First-principles data

With hybrid DFT (HSE06), we obtain for TiO₂ in No. 62 a calculated largest energy gap near the Fermi level of 4.507 eV and a calculated energy separation between the highest filled and lowest empty states of 4.507 eV. When TiO2 (phase not stated) is measured, the band gap is 3.05 eV (above 800 K).

Calculations on HfTiO4 in P21 with DFT (PBEsol) yield a calculated largest energy gap near the Fermi level of 2.542 eV and a calculated energy separation between the highest filled and lowest empty states of 2.542 eV. Measurements on HfTiO4 (orthorhombic, Pbcn) find an optical gap of 3.42 eV (nanostructure, nanocrystalline sputtered film, allowed indirect transition, optical transmission).

Calculations on Sc₂YInAl₂N₆ in No. 1 with HSE03 yield a calculated largest energy gap near the Fermi level of 3.323 eV and a calculated energy separation between the highest filled and lowest empty states of 3.323 eV.

Calculations on a neutral Li interstitial in BaLiAgGeSe4 in I-4 (32-atom cell) with DFT (PBE) yield a calculated largest energy gap near the Fermi level of 0.834 eV and a calculated energy separation between the highest filled and lowest empty states of 0.000 eV.

Calculations on a Ta substitutional on Hf (8-fold site) in ordered Hf₀.₇₅Ti₀.₂₅O₂ in No. 42 (1 out of 6) with vdW-DF-cx yield a calculated largest energy gap near the Fermi level of 3.132 eV and a calculated energy separation between the highest filled and lowest empty states of 0.000 eV.

With HSEsol, we obtain for Ba₄Ti₂PtO₁₀ in No. 64 a calculated largest energy gap near the Fermi level of 3.612 eV and a calculated energy separation between the highest filled and lowest empty states of 3.612 eV.

Calculations on Zr substituting for Lu (next to 6 S) in LuSF in R-3m (25% Zr) with DFT (PBEsol) yield a calculated largest energy gap near the Fermi level of 1.147 eV and a calculated energy separation between the highest filled and lowest empty states of 0.000 eV.

Calculations on Te substituting for Se in CdZnSSe in R3m (1 in 7) with PBE0@PBE yield a calculated largest energy gap near the Fermi level of 2.907 eV and a calculated energy separation between the highest filled and lowest empty states of 2.907 eV. Experiment gives Cd0.5Zn0.5S0.5Se0.5 (wurtzite, P63mc) a band gap of 2.45 eV (film, 300 K, optical transmission).

With HSE06@PBE, we obtain for a neutral S-on-Sn antisite in berndtite (SnS₂) in No. 164 (+1% biaxial strain in the (0001) plane, 27-atom supercell) a calculated largest energy gap near the Fermi level of 1.819 eV and a calculated energy separation between the highest filled and lowest empty states of 1.819 eV. Experiment gives SnS2 (P-3m1) a band gap of 2.28 eV (single crystal, p-type, halogen-free vapor transport, 5% excess sulfur).

Calculations on a neutral O-site vacancy (site 1 of 5) in a sheet of Nb₂O₅ (calculated in a cell of 28 atoms) with hybrid DFT (HSE06) yield a calculated largest energy gap near the Fermi level of 2.836 eV and a calculated energy separation between the highest filled and lowest empty states of 1.088 eV.

With r²SCAN+rVV10, we obtain for I substituting for S in 1T-HfS2 in P-3m1 (under +1.6% of biaxial strain in the (0001) plane, 1 in 18) a calculated largest energy gap near the Fermi level of 1.446 eV and a calculated energy separation between the highest filled and lowest empty states of 0.000 eV. As measured, undoped HfS2 (P-3m1) has a band gap of 2.0 eV (indirect).

Calculations on a neutral H vacancy in monoclinic NaOH in P21/m (24-atom cell) with DFT (r2SCAN) yield a calculated largest energy gap near the Fermi level of 2.459 eV and a calculated energy separation between the highest filled and lowest empty states of 1.197 eV.